We ran a learned potential, at 300 K with vibrations, on a structure that the potential relaxed and DFT didn't on Nd4Cu3Sb4As4 [P-42m] and found that its finite-temperature volume V at 300 K (MLIP, vibrations included) is 22.58 Å^3/atom.
We ran r²SCAN+rVV10 on KPdBr4F [P4/mcc] and found that its total magnetic moment per atom is 0.07 Bohr magnetons per atom.
We ran PBEsol on Hf3GeO8 [I-42m] and found that its average volume per atom is 10.7 Å^3/atom.
When NaMo6Se8 [R-3] (wavelength: 555, thickness: 200) is calculated with PBEsol, the minimum plasma frequency over polarization directions is 1.19 eV, the ratio of the two largest principal plasma energies (smaller/larger) is 1, the reflectivity R(λ = 555 nm) is 39 %, the negative of the ratio of the real to the imaginary part of the permittivity at 555 nm is 0.00, the CIE 1976 lightness (L*) is 69 and the a* (redness/greenness) is 7.
We ran HSE06+D3 on NaZn4AsTe3 [P63mc] and found that its total magnetic moment per atom is 0.00 Bohr magnetons per atom.
We ran r²SCAN, of the electrons alone, at long wavelengths on AgSnCl3 [R3c] and found that its optical anisotropy Δn is 0.096 and its optical refractive index is 2.031.
When HfS3 [P21/m] is calculated with HSE06, the computed direct band gap is 2.03 eV. Experimentally, HfS3 (monoclinic ZrSe3-type, P21/m) has a smallest direct gap of 2.3 eV (nanostructure, UV-vis-NIR absorption).
When Ba2SrCd2As4 [C2/m] is calculated with r²SCAN+rVV10, the average volume per atom is 28.3 Å^3/atom.